crystal, symmetry, theory, remark, formation energy from the elements [eV/atom], expt.
MgTi2O4, Cmcm, SOGGA11, -, -2.44, -
VRh2Pt, P4/mmm, LAK, -, -0.44, -
HgIn2Se2, R-3m, LDA, doubtful: it relaxed to a cell whose proportions differ from the given one's by over 8%, -0.27, -
Pt3S4TeSe, Cm, r²SCAN+D3(BJ), -, -0.46, -
SrScSb, P4/nmm, GAM, -, -0.44, -
Rb2SeF6, Fm-3m, r²SCAN, -, -2.40, -
TiNi2Si2, I4/mmm, PBEsol, -, -0.71, -
MgZn2HgTe4, Pm, PET-OMat-S (machine-learned potential), -, -0.48, -
Ga3BP4, R3m, r²SCAN+D3(BJ), doubtful: it includes the strain energy of another functional's geometry, -0.33, -
Mo2WRh5, Amm2, rev-vdW-DF2, -, -0.23, -
Ga4BP5, I-4m2, AM05, doubtful: it includes the strain energy of another functional's geometry, -0.28, -
LaAl3, Pmmn, HSE06, doubtful: it includes the strain energy of another functional's geometry, -0.47, "LaAl3 (P63/mmc): formation enthalpy -176 kJ/mol (powder, direct calorimetry)"